{"compound": "hexagonal MoSi₂", "system": "+3.6% shear, axes [11̄00] and [0001]", "method": "PET-OMAD-S (machine-learned potential)", "strain energy [meV atom⁻¹]": 6.688, "shear stress [GPa]": 4.529}
{"compound": "CaCo₂SiGa", "space_group": "I4mm, no. 107", "method": "HSE06", "computed energy band gap [eV]": 0.0}
{"compound": "MoAlSi", "space_group": "Fdd2, no. 43", "method": "LDA", "near-Fermi-level density of states (DOS, window half-width ≈ 0.2 eV) [states/eV per atom]": 0.599}
{"compound": "Mg₂Rh", "space_group": "I4/mcm, no. 140", "method": "r2SCAN", "out-of-plane (c-axis) ρλ product [10⁻¹⁶ Ω m²]": 18.05}
{"compound": "CdZnTe₂", "space_group": "P4̄m2, no. 115", "method": "HSE06", "computed lowest direct bandgap [eV]": 1.746}
{"compound": "Zr3GeO8", "space_group": "Pmmm", "method": "BEEF-vdW", "atomic volume [Å3/atom]": 12, "lab value": "Zr3GeO8 (I-42m): volume 10.91 Å³/atom (diffraction)"}
{"compound": "HfTaCSb", "space_group": "P-6m2", "method": "r2SCAN", "phonon contribution to the basal-plane electrical resistivity at 300 K [uOhm cm]": 21.27, "ρc (phonon-limited, 300 K) [uOhm cm]": 33.59, "EPC constant λ": 0.371, "electronic MFP λe (T = 300 K) [nm]": 8.091}
{"compound": "InGeTe₂", "space_group": "R3̄m, no. 166", "system": "-0.5% [11̄00] uniaxial strain", "method": "LDA", "near-Fermi-level density of states (DOS, window half-width ≈ 0.2 eV) [states/eV per atom]": 0.402, "mean Fermi speed [10⁵ m/s]": 7.702, "strain energy [meV atom⁻¹]": 0.092, "σ_uniaxial (tensile > 0) [GPa]": -0.254}
{"compound": "Zn₄SSe₂Te", "space_group": "I4̄2m, no. 121", "system": "-2% [001] uniaxial strain", "method": "PBEsol", "computed energy band gap [eV]": 1.3}
{"compound": "TiSi₄C₅", "space_group": "I4̄, no. 82", "method": "PBEsol", "static dielectric constant ε0": 14}
{"compound": "purple plague (AuAl₂)", "space_group": "Fm3̄m, no. 225", "method": "SOGGA", "computed energy band gap [eV]": 0.0, "lab value": "band gap 0 eV (a metal, no gap)"}
{"compound": "MgCd₂HgSe₄", "space_group": "I4̄2m, no. 121", "system": "biaxially strained by +2.4% in the (001) plane", "method": "HSE06", "lowest zone-center optical phonon frequency (negative if imaginary) [cm^-1]": 39.91}
{"compound": "W₃Pt₆CoCu₂", "space_group": "Cmmm, no. 65", "method": "r2SCAN", "ΔEf [eV per atom]": -0.2}
{"compound": "YCu2Si2", "space_group": "I4/mmm", "method": "HSE06", "lowest zone-center optical phonon frequency (negative if imaginary) [cm^-1]": 126.1}
{"compound": "Rb₂LaYO₄", "space_group": "P2/m, no. 10", "method": "LDA", "atomic volume [Å3/atom]": 17}
{"compound": "TaWMo2", "space_group": "C2/m", "method": "SevenNet-0 (machine-learned potential)", "B0 [GPa]": 261}
{"compound": "RbCsTe", "space_group": "P4/nmm, no. 129", "method": "PBEsol", "remark": "without LO-TO splitting", "highest optical phonon frequency at Γ [cm^-1]": 94}
{"compound": "Ca₂Zn₃", "space_group": "P3̄m1, no. 164", "method": "r2SCAN", "phonon contribution to the basal-plane electrical resistivity at 300 K [uOhm cm]": 14.02, "ρc (phonon-limited, 300 K) [uOhm cm]": 23.24, "EPC constant λ": 0.366, "electronic MFP λe (T = 300 K) [nm]": 9.393}
{"compound": "CaMgZnAl", "space_group": "F4̄3m, no. 216", "method": "PET-MAD-S 1.6 (machine-learned potential)", "ΔEf [eV per atom]": -0.1}
{"compound": "Rh₃Ir", "space_group": "Pm3̄m, no. 221", "system": "-1.5% [001] uniaxial strain", "method": "PET-OMat-S (machine-learned potential)", "strain energy [meV atom⁻¹]": 3.184, "σ_uniaxial (tensile > 0) [GPa]": -4.814}
{"compound": "LaZnSi", "space_group": "Imma, no. 74", "method": "PBEsol", "near-Fermi-level density of states (DOS, window half-width ≈ 0.2 eV) [states/eV per atom]": 0.555, "Hill shear modulus [GPa]": 49.39, "Young's modulus (Voigt–Reuss–Hill average) [GPa]": 123.3, "isotropically averaged Drude plasma energy [eV]": 3.181, "ρ × λ (directional average) [10⁻¹⁶ Ω m²]": 22.01, "Poisson's ratio (Voigt–Reuss–Hill average)": 0.248}
{"compound": "Sc2Si2Se7", "space_group": "C2/m", "method": "HSE06", "computed energy band gap [eV]": 1.1}
{"compound": "Ag2CuAl3", "space_group": "P-3m1", "method": "PBEsol", "remark": "without LO-TO splitting", "highest optical phonon frequency at Γ [cm^-1]": 280}
{"compound": "Sc2HfN3", "space_group": "Immm", "method": "PBEsol", "lowest zone-center optical phonon frequency (negative if imaginary) [cm^-1]": 187.1, "EPC constant λ": 0.308, "electronic MFP λe (T = 300 K) [nm]": 14.79}